PBE+D3(BJ) gives ordered Cd0.5Zn0.5S0.5Se0.5 [P3m1, no. 156] (under biaxial strain of +2.4% in the (0001) plane, other dimensions fixed) an energy difference ΔE with respect to the unstrained lattice of 11.00 meV/atom and an average in-plane stress (σxx + σyy)/2 (tensile > 0) of 2.966 GPa.
HSE06 gives MgGeN2 [P3m1, no. 156] (+1.6% strain along the [0001] axis, no transverse cell relaxation) a computed Eg of 1.15 eV. In experiments on MgGeN2 (Pna21), the band gap is 4.28 eV (film, optical transmittance).
LDA predicts that SnMoS3Se [P3m1, no. 156] has a computed Eg of 0.00 eV.
PBEsol gives Zr5SnN6 [C2/m] (on the lattice of Ti5SnN6) an average nearest-neighbor distance of 2.107 Å and an average of the 6 shortest interatomic distances from the Zr site of 2.158 Å.
PBEsol predicts that CdHgZn2Te4 [I-4] has a directionally averaged hole effective mass (harmonic mean) of 0.106 m₀.
r²SCAN predicts that Rb3ScCl6 [Fm-3m, no. 225] (remark: doubtful) has an electron band mass of 2.57 m₀.
PBE predicts that TaNbO5 [Pmm2, no. 25] has a computed Eg of 1.82 eV.
HSE06@PBE predicts that ordered Ba2Hf1.5Zr0.5O5S [P4mm, no. 99] has a computed lowest direct band-gap energy E_dir of 3.571 eV.